Calculated properties

Q: What does PET-OMat-S+D3(BJ) (machine-learned potential) give for rhombohedral CsK2Ag3Sb2 in R-3m?
A: The Voigt–Reuss–Hill shear modulus is 11.21 GPa, the Hill Young's modulus E_H is 28.41 GPa, the C11 is 34.44 GPa, the C12 is 12.95 GPa, the C13 is 13.49 GPa and the C33 is 34.03 GPa.

Q: What does hybrid DFT (HSE06) give for ScAuS2 in P3m1 (remark: without LO-TO splitting)?
A: The highest-frequency Γ mode without LO–TO splitting is 383 cm⁻¹.

Task: estimate the r2SCANh result for orthorhombic Al2B3N5 in Imm2 (9 GPa).
Answer: calculated E_gap 4.45 eV

Task: estimate the PBEsol+DMFT result for orthorhombic YNiB2 in Amm2 (4 GPa).
Answer: largest local d moment surviving at long times in the paramagnet 0.067 μB, largest instantaneous d-shell moment m_inst 1.073 μB and quasi-particle mass in units of the bare band mass 1.092

Task: estimate the hybrid DFT (HSE06) result for Zr2TiMo3N6 in P312.
Answer: formation energy -0.93 eV atom⁻¹

Q: What does hybrid DFT (HSE06) give for tetragonal MnZn2CoSe4 in P-42m (+0.75% axial strain in the [001] direction)?
A: The max. atomic spin moment m_s is 4.416 μB, the total energy per atom referenced to zero strain is 0.196 meV per atom and the σ (uniaxial, tension positive) is 0.351 GPa.

When RuGa2 (Fddd) is measured, the formation enthalpy is -123 kJ/mol (powder, high-temperature direct synthesis calorimetry).
Task: estimate the hybrid DFT (HSE06) result for RuGa2 in I4/mmm (remark: doubtful: it includes the strain energy of another functional's geometry).
Answer: formation energy -0.49 eV atom⁻¹

Task: estimate the DFT (r2SCAN) result for Mg4In3Ga in P4/mmm.
Answer: DOS near E_F (about ±0.2 eV) 0.340 states/eV per atom

Task: estimate the PET-OMat-S (machine-learned potential) result for tetragonal ZrCuAl2 in P4/mmm.
Answer: Voigt–Reuss–Hill shear modulus 67.27 GPa, Hill Young's modulus E_H 167.6 GPa, C11 174.9 GPa, C12 71.92 GPa, C13 77.83 GPa and C33 183.2 GPa

Q: What does hybrid DFT (HSE06) give for CaAl2B2O7 in R32 (at 2 GPa)?
A: The mean atomic volume is 12.9 Å^3/atom.

Task: estimate the DFT (LDA) result for triclinic Ga4Se3S5 in P1 (remark: doubtful: it includes the strain energy of another functional's geometry).
Answer: formation energy -0.47 eV atom⁻¹

In experiments on CdGeP2 (chalcopyrite, I-42d), the band gap is 1.72 eV (300 K, direct, undoped).
Q: What does hybrid DFT (HSE06) give for cadmium germanium phosphide chalcopyrite (biaxial ε_∥ = -1%, (110) plane)?
A: The calculated smallest direct gap is 1.751 eV, the total energy per atom referenced to zero strain is 2.070 meV per atom and the mean biaxial stress (tension positive) is -1.484 GPa.

Task: estimate the DFT (LDA) result for cubic HfNbCr4 in F-43m (biaxial ε_∥ = +1.5%, (110) plane).
Answer: calculated E_gap 0.00 eV

Q: What does WC give for CsNaSe in P-6m2?
A: The electron effective mass is 0.25 m₀.

Task: estimate the DFT (LDA) result for hexagonal LiAuGe2 in P-6m2.
Answer: mean atomic volume 28.5 Å^3/atom

Task: estimate the OFR2 result for tetragonal Zr2NbIn in P4/mmm.
Answer: formation energy -0.21 eV atom⁻¹